Computed values

Formula & Space group & measured & Method & Bulk modulus [GPa] \\
\hline
CaWN2 & R3m & - & r²SCAN & 244 \\
Hf3Si2 & P4/mbm & - & r²SCAN & 150 \\
rutile HfO2 & - & HfO2 (PbCl2 type, Pnma): bulk modulus = 340 GPa & GGA-PBEsol & 222 \\
Tc3H & R-3c & - & r²SCAN & 318 \\
PaSn4 & P4/mmm & - & GGA-PBEsol & 80 \\
GeSi2As3 & Cm & - & r2SCAN+rVV10 & 37 \\
Hf3ON3Cl & R-3m & - & r²SCAN & 65 \\
CsIn(TeO3)BrCl & P2_1/c & - & r²SCAN & 19 \\
Sb2Se3 & P21/m & Sb2Se3 (Pnma): bulk modulus = 30 GPa (powder, pressure-volume equation of state) & r2SCAN+rVV10 & 27 \\
P2S3 & Pnn2 & - & r2SCAN+rVV10 & 20 \\
ordered ScGa0.5Al2.5 & P4/mmm & - & r²SCAN & 93 \\
WB2S4 & P3m1 & - & r2SCAN+rVV10 & 60 \\
Li2Ir & P6/mmm & - & r²SCAN & 89 \\
Na2In2Bi2Sb5As & Pmn2_1 & - & r²SCAN & 23 \\
ScTe & R-3m & - & r2SCAN+rVV10 & 70 \\
Na3PO4 & I-42m & - & r²SCAN & 59 \\